According to PET-MAD-S 1.6 (machine-learned potential), BaPd2CSe in P4mm (biaxially strained by +2% in the (100) plane) has a V/N of 20.1 Å3/atom.

According to r²SCAN, Sn3SiO8 in R-3 has a lattice constant a of 6.896 Å, a c lattice constant of 8.803 Å, a density of 7.039 g cm⁻³, a mean nearest-neighbor separation of 1.902 Å, a shortest Sn–X distance (X in the first shell) of 2.002 Å and a maximum first-shell bond length around tin of 2.160 Å.

According to PW91, RuRhAg2 in P4/mmm has a density of states within about 0.2 eV of the Fermi energy of 1.649 states/eV per atom and an average electron speed at the Fermi level of 2.542 10⁵ m/s.

At the GGA-PBEsol level, SrPbZr2O6 in I-42m ([100] axis strained uniaxially by +2%) (remark: doubtful) shows an orientationally averaged effective hole mass (harmonic average) of 1.642 m_0.

According to GGA-PBE, In2AsSb in P-4m2 has a lowest q = 0 optical phonon frequency ν_opt (minus sign if imaginary) of 45.02 1/cm.

As measured, Zr5Si3 (hexagonal, P63/mcm) has a formation enthalpy of -147 kcal/mol. At the GGA-PBE level, Zr5Si3 in I4/mcm shows a heat of formation of -0.81 eV/atom.

Measurements on Pd (Fm-3m) find a bulk modulus of 193 GPa (compressibility). At the PET-OMat-S (machine-learned potential) level, palladium in Fm-3m shows a compression modulus of 159 GPa.

Experiment gives NaTaO3 (perovskite type, Pnma) a density of 7.119 g/cm³ (X-ray cell volume). At the GGA-PBE level, sodium tantalate in R3c shows a density of 6.851 g cm⁻³, a mean nearest-neighbor separation of 2.047 Å, a lattice constant a of 5.544 Å, a c lattice constant of 13.77 Å and an average Na-site bond length (6 nearest neighbors) of 2.551 Å.

At the PBE+U level, Cs2LaV2O7 in P-1 shows a magnetic moment of 0.08 μB/atom.

At the WC level, ordered Na0.5Li0.5S in P6_3/mmc shows an effective mass of electrons of 0.37 m_0.

According to MACE-MPA-0 (machine-learned potential), YbSi in Cmcm has a lowest q = 0 optical phonon frequency ν_opt (minus sign if imaginary) of 69.56 1/cm.

According to LDA, Sr2SnTiO6 in Pmm2 has a computed smallest valence-to-conduction band gap at the same k-point of 2.692 eV.

Experimentally, BiSbO4 (C2/c) at ambient pressure has a volume of 12.86 Å³/atom (293 K, diffraction). At the LDA level, BiSbO4 in Pnna (at 5 GPa) shows a V/N of 12.9 Å3/atom.

According to GGA-PBE, Hf3Al3C5 in P63/mmc (at 4 GPa) has a lattice constant a of 3.309 Å, a c lattice constant of 27.28 Å, a density of 8.684 g cm⁻³, a mean nearest-neighbor separation of 2.121 Å, a shortest C–X distance (X in the first shell) of 1.911 Å and a maximum first-shell bond length around carbon of 2.340 Å.

According to MACE-MPA-0 (machine-learned potential), PdAuSn8 in C222 (biaxially strained by -1.5% in the (001) plane) has an E(ε) − E(0) of 2.949 meV atom⁻¹ and a mean in-plane normal stress in the tension-positive convention of -1.268 GPa.

At the SevenNet-0 (machine-learned potential) level, ordered In0.6Al0.4As in Cm shows a heat of formation of -0.33 eV/atom.

At the PBE+U level, CsScMn2F10 in Pmma shows a max. atomic spin moment m_s of 3.950 μ_B.

In the lab, unstrained Cs2TeCl6 (Fm-3m) shows a volume of 31.69 Å³/atom (diffraction). At the GGA-PBEsol level, vacancy-ordered double perovskite cesium tellurium chloride ([110] axis strained uniaxially by -0.5%) shows a V/N of 31.5 Å3/atom.

At the rSCAN level, RhCo in R-3m (pressure: 3 GPa) shows a magnetic moment of 1.36 μB/atom.

According to GGA-PBE, FeNiB2 in Pmn2_1 (biaxially strained by +2.4% in the (001) plane) has a (001) out-of-plane strain of -1.819 %.

According to GGA-PBEsol, ordered CuGa0.5Al0.5Te2 in I-4 (+1% biaxial strain parallel to (001), zero out-of-plane strain) has a mean nearest-neighbor separation of 2.588 Å, a shortest Te–X distance (X in the first shell) of 2.565 Å and a maximum first-shell bond length around tellurium of 2.660 Å.

At the r²SCAN level, La3Sc in Imm2 ([010] axis strained uniaxially by +2.4%) shows an average electron speed at the Fermi level of 1.858 10⁵ m/s, an E(ε) − E(0) of 2.469 meV atom⁻¹ and a uniaxial stress σ (positive in tension) of 1.052 GPa.

According to BLYP, cubic trivanadium silicide (pressure: 12 GPa) (remark: without LO-TO splitting) has a highest-frequency Γ mode without LO–TO splitting of 349 1/cm.

According to HSEsol, Li2VNbO6 in R-3 has a computed smallest valence-to-conduction band gap at the same k-point of 2.468 eV.